Benchmark for C6H5Br3Se (C2/c)

Volume. Measurements give 15.66 Å³/atom (203 K, diffraction). Calculations give 15.71 Å³/atom with r2SCAN+rVV10.